Calculated properties

## (11-20)-oriented CoFe surface (space group P-6m2, hexagonal), 7.4 Å film
PBEsol results
remark: doubtful
work function: 3.91 eV

## CeAl₂ (space group Fd-3m, cubic), neutral Al vacancy, 24-atom cell
PBEsol results
mean outward shift of the defect site's first shell of neighbours: -0.036 Å
largest shift of a host atom: 0.091 Å

## GaSbTe₃, two-dimensional (2D) nanosheet
PBEsol results
density of states within about 0.4 eV of the Fermi level: 0.317 states/eV per atom

## CoNiGeSi (space group P4mm, tetragonal)
LDA results
volume: 11.6 Å³/atom

## CaPbS₂ (space group R-3m, rhombohedral)
PBEsol results
remark: without LO-TO splitting
top optical phonon: 251 cm-1

## Zr2O2TeS (space group P21), Br substituting for S, 1 in 4
PET-OMat-S+D3(BJ) (machine-learned potential) results
substitution energy: 0.57 eV

## (001)-oriented alpha-cristobalite GeO₂ surface (space group P4₁2₁2, tetragonal), 7.3 Å film
PW91 results
calculated band gap: 1.93 eV
experimental value: bulk GeO2 (rutile, P42/mnm): optical gap 5.35 eV (direct-allowed transition)

## BaPCl (space group Cc, monoclinic), S substituting for Cl, under -3% of biaxial strain in the (001) plane (on the ordered crystal's own axes), 12.5% S
PBEsol results
largest spin moment on one atom: 0.119 μB

## RbZnBr₃ (space group P6₃/mmc, hexagonal)
RPBE results
mean electron mass: 0.35 m_e

## InAl4P3As2 (space group Cm), (010) surface, 6.0 Å film
PBE+D4 results
calculated smallest direct gap: 0.661 eV

## In5AlN6 (space group P31m)
PW91 results
calculated band gap: 0.33 eV

## ordered In₀.₅Al₀.₅P (space group P-4m2, tetragonal)
r2SCAN+rVV10 results
calculated widest gap near the Fermi level: 1.850 eV
calculated gap between filled and empty levels: 1.850 eV
experimental value: In0.5Al0.5P (zincblende random alloy, F-43m): smallest direct gap 2.6 eV (film, low-temperature optical absorption)

## (10-10)-oriented ordered Si₀.₅Sn₀.₅ surface (space group P6₃mc, hexagonal), 11.1 Å film, hydrogen-capped
PBE results
ionization energy: 4.51 eV

## ScAlO₃ (space group R3c, rhombohedral), neutral Sc antisite on the Al site, 40-atom cell, from the pure elements
MACE-MPA-0+D3(BJ) (machine-learned potential) results
defect formation energy: -0.57 eV

## (010)-oriented orthorhombic SrF₂ surface, 3.8 Å film
PBEsol results
electron affinity: 1.49 eV

## WPt3 (space group I4/mmm), (100) surface, 7.8 Å film
PBE results
surface energy: 2.22 J/m2

## SnSiGe₂O₈ (space group C2, monoclinic)
r2SCAN results
hole mass (harmonic mean over directions): 3.156 m_e
highest zone-centre vibration of the computed cell: 1060 cm⁻¹
energy of mixing from SnSi3O8 and SnGe3O8 in the C2 structure: 3.850 meV/atom

## L12 CuNi₃
WC results
calculated band gap: 0.00 eV

## CdHgZnS₃ (space group Imm2, orthorhombic)
Stillinger-Weber (force field) results
volume: 23.1 Å³/atom

## (110)-oriented β-GaN surface, 11.1 Å film
PBEsol results
electron affinity: 4.25 eV
experimental value: GaN (P63mc): electron affinity 4.11 eV

## (11-20)-oriented K₄PtPd surface (space group R-3m, rhombohedral), 8.0 Å film
PBEsol results
surface energy: 0.25 J/m2

## LaY₂ScO₆ (space group R3, rhombohedral), neutral Sc antisite on the Y site (site 2 of 2), 40-atom cell, from the pure elements
MS2 results
remark: doubtful: it includes the strain energy of another functional's geometry
defect formation energy: 0.07 eV

## Sb2Ge2Se5 (space group P-3m1)
rVV10 results
bulk modulus: 43 GPa

## Mg₂Zn₃CdSSe₅ (space group P3m1, trigonal)
r2SCAN+rVV10 results
hole mass (harmonic mean over directions): 0.485 m_e
energy of mixing from Mg2Zn4SSe5 and Mg2Cd4SSe5 in the P3m1 structure: 14.23 meV/atom

## HfPdSi, (001)-oriented film, about 11 Å thick, with Ta for the outermost Si
LDA results
work function: 3.49 eV

## SnGeSi (space group P3m1), neutral Si vacancy (next to 4 Sn), 24-atom cell, from the pure elements
PBEsol results
defect formation energy: 1.38 eV

## W, (110)-oriented film, about 11 Å thick, with Au for the outermost W
PBEsol results
work function: 5.15 eV

## AlAsN2O (space group Cc), (010) surface, 8.7 Å film
SevenNet-0 (machine-learned potential) results
surface energy: 1.44 J/m2

## (110)-oriented antifluorite Mg₂Si surface, 11.2 Å film
PBEsol results
calculated smallest direct gap: 0.426 eV
experimental value: bulk Mg2Si (Fm-3m): smallest direct gap 2.17 eV (roughly, at 77 K, by reflectivity)

## wurtzite InN (space group P63mc), (11-20) surface, 9.0 Å film
r2SCAN results
surface energy: 1.53 J/m2

## Ta2O5 (space group Cmmm), (010) surface, 19.7 Å film
PBE results
mean distance to the nearest neighbour: 1.947 Å
distance between the film's outermost nuclei: 17.68 Å
shortest distance between two atoms: 1.894 Å

## (010)-oriented ScTaO₄ surface (space group P-1, triclinic), 10.2 Å film
PBEsol results
calculated band gap: 2.54 eV